Computed values

We ran PBEsol, on the structure from r2SCAN on RbO3 (space group P21/c) and found that its PBEsol high-frequency dielectric constant is 2.58.
When Ir2EuP2 (space group P3221, #154) is calculated with DFT (r2SCAN), the MFP below which phonons contribute 50% of κ_lat at 300 K (r²SCAN, BTE) is 54.3 nm and the fractional four-phonon contribution to the inverse lifetime of heat-carrying phonons at 300 K from Boltzmann transport theory at the r2SCAN level is 4.2 %.
When ZrCaN2(10-14) surface (space group R-3m, #166) is calculated with DFT (r2SCAN), the surface energy σ is 1.06 J/m².
We ran DFT (r2SCAN) on BiLa3O6 (space group P21/c, #14) and found that its formation enthalpy is -3.01 eV atom⁻¹.
We ran Boltzmann equation in r2SCAN+rVV10 on SnIn4Se8 (space group P-4, #81) (temperature: 300, grain: 20) and found that its average κ_L at 300 K (BTE, r2SCAN) is 1.34 W/m-K, its lowest principal lattice thermal conductivity at 300 K from the phonon Boltzmann equation with r2SCAN force constants is 1.30 W/m-K, its lattice thermal conductivity anisotropy ratio κ_max/κ_min at 300 K (BTE, r2SCAN) is 1.04, its r2SCAN BTE mode-averaged phonon linewidth normalized by frequency at 300 K is 1.58 %, its wave-like tunneling fraction of the lattice thermal conductivity at 300 K from the Boltzmann transport equation with r2SCAN is 6.48 % and its r²SCAN+rVV10 κ_l,avg at T = 300 K and grain size d = 20 nm is 0.637 W/m-K.
We ran r2SCAN+rVV10 on La4TlTe3 (space group Pm-3m, #221) and found that its net magnetic moment μ is 0.00 Bohr magnetons per atom.
When Ni3Mg2O5 (space group Immm, #71) is calculated with r2SCAN+U, the ρ_calc is 5.50 g/cc and the ΔE vs. competing phases is 8 meV/atom.
When AlCu2BS4 (space group I-4, #82) is calculated with hybrid DFT (HSE06), the computed energy band gap is 3.02 eV.
We ran G₀W₀@r2SCAN on Bi2O2(BO3) (space group Cmc21) and found that its band narrowing at E_F from r2SCAN to G0W0 is -3 %, its G0W0 occupied bandwidth (r2SCAN starting point) is 7.32 eV and its Fermi-level renormalisation factor Z from single-shot GW on r²SCAN is 0.576.
When ZnMg2Te3 (space group Imm2, #44) is calculated with hybrid DFT (HSE06), the computed energy band gap is 2.87 eV.
We ran Boltzmann equation in the hybrid HSE06 on ScV2O6 (space group Cm) (remark: without scattering by spins) and found that its HSE06 Boltzmann-transport lattice thermal conductivity anisotropy (highest/lowest direction) at 300 K is 2.00, its lowest principal lattice thermal conductivity (LTC) at 300 K from an HSE06 phonon BTE calculation is 1.74 W/m-K and its HSE06 lattice thermal conductivity κ_lat at 300 K, averaged over x, y and z is 2.76 W/m-K.
We ran DFT (r2SCAN) on IrMn3Zr2 (space group R-3m, #166) and found that its shear elastic modulus is 90 GPa and its Young's modulus is 219 GPa.
When TiSr4N4(10-1) surface (space group P-1, #2) is calculated with r2SCAN+rVV10, the valence band maximum below the vacuum level is 2.03 eV.
When Ag4SiO4 (silver orthosilicate) (space group P42/n, #86) is calculated with G₀W₀@r2SCAN, with spin-orbit coupling where it matters, at 300 K, the G0W0 electron density-of-states effective mass is 0.80 m₀.
We ran DFT (r2SCAN) on Ti3Si (space group P42/n, #86) and found that its second-highest principal plasma energy divided by the highest is 0.60, its α_sol (flat surface) is 45 %, its visible light transmission (VLT) at 10 nm film thickness is 24.2 %, its LSPR quality factor −ε′/ε″ (λ = 555 nm) is 0.00, its reflectance R at λ = 555 nm is 52 % and its reflectance difference between polarizations at 555 nm is 1 points.
When Rh3Ti2Ca (space group P4/mmm, #123) is calculated with DFT (r2SCAN), the average volume per atom is 16.6 Å³ per atom.
We ran DFT (r2SCAN) on Zn2Ag2Ca3P4 (space group P-3m1, #164) (remark: without scattering by electrons) and found that its lattice thermal conductivity along the a axis at 300 K from the Boltzmann transport equation with r2SCAN is 2.57 W/m-K, its component of the lattice thermal conductivity tensor along b at 300 K (DFT-r2SCAN, BTE) is 2.57 W/m-K, its κ_L along c at 300 K (r2SCAN-BTE) is 1.45 W/m-K, its direction-averaged phonon thermal conductivity of the isotopically pure crystal at 300 K from the Boltzmann transport equation with r2SCAN is 2.22 W/m-K and its largest principal value of the r2SCAN BTE lattice thermal conductivity tensor at 300 K is 2.57 W/m-K.
We ran r2SCAN+rVV10 on ZnBaAsH (space group P4/nmm, #129) and found that its formation enthalpy is -0.80 eV atom⁻¹.
When ZnBa2As2(010) surface (space group Ibam, #72) is calculated with r2SCAN+rVV10, the valence band maximum below the vacuum level is 2.77 eV.
When Be2TeSe (space group I-42d, #122) is calculated with HSE06+D3, the formation enthalpy is -0.67 eV atom⁻¹.
When Cr4SiS8 (space group F-43m) is calculated with DFT (r2SCAN), the MFP below which phonons contribute 50% of κ_lat at 300 K (r²SCAN, BTE) is 196.7 nm and the fractional four-phonon contribution to the inverse lifetime of heat-carrying phonons at 300 K from Boltzmann transport theory at the r2SCAN level is 3.8 %.
We ran r2SCAN+rVV10 on ZnCd2Te2S (space group Cmc21, #36) and found that its formation enthalpy is -0.61 eV atom⁻¹.
We ran DFT (r2SCAN) on ZrTi2Ga4 (space group I4/mmm) and found that its bulk modulus is 124 GPa.
We ran hybrid DFT (HSE06) on scheelite-type sodium pertechnetate and found that its computed energy band gap is 4.21 eV.
We ran Meep, on PBEsol on CoScGe (space group Pnma, #62) (gap: HSE06, wavelength: 365, period: 100, width: 30, height: 150) and found that its WGP extinction ratio at 365 nm is 26.5 dB and its transmission of the wire grid at 365 nm is 65 %.
We ran r2SCAN+rVV10 on Bi2TeS2 (space group R3m, #160) and found that its ρ_calc is 7.02 g/cc, its ΔE vs. competing phases is 21 meV/atom and its E_coh is 3.10 eV atom⁻¹.
We ran DFT (r2SCAN) on the (100) surface of Cd2SiS4 (space group I-42m) and found that its surface energy σ is 0.39 J/m².
When Nb2CoMg2O8 (space group C2/c, #15) is calculated with r2SCAN+U, the thermal-conductivity-weighted median phonon mean free path Λ_50 at 300 K (Boltzmann transport, r2SCAN with Hubbard U) is 28.7 nm and the r2SCAN+U BTE 4ph share of heat-carrying phonon scattering at T = 300 K is 6.0 %.
When Au5Pd2Ba5 (space group C2/m, #12) is calculated with r2SCAN, for the best-conducting or the mean polarisation, the lowest plasmon energy for the most conductive or the average polarisation is 7.36 eV.
We ran hybrid DFT (HSE06) on CdAlBiTe (space group Pmn21) and found that its computed minimum direct band gap is 0.76 eV and its computed SOC-corrected band gap is 0.32 eV.
We ran r2SCAN+rVV10 on BiLaTe (space group Pnma, #62) and found that its ρ_calc is 8.01 g/cc and its E_coh is 4.46 eV atom⁻¹.
Measurements on Ga2S3 (Cc) find a band gap of 3.05 eV (monoclinic, single crystal, 300 K, thermoreflectance). When alpha′-gallium sesquisulfide (space group Cc, #9) is calculated with G₀W₀@r2SCAN, the G0W0 onset of fast impact ionisation for electrons is 7.36 eV, the computed G₀W₀ bandgap E_g entering the impact ionisation rates is 3.35 eV, the hole energy at the onset of rapid impact ionization from G₀W₀ is 6.5 eV and the one-shot GW lifetime of electrons 15 eV above the bottom of the conduction band is 0.65 fs.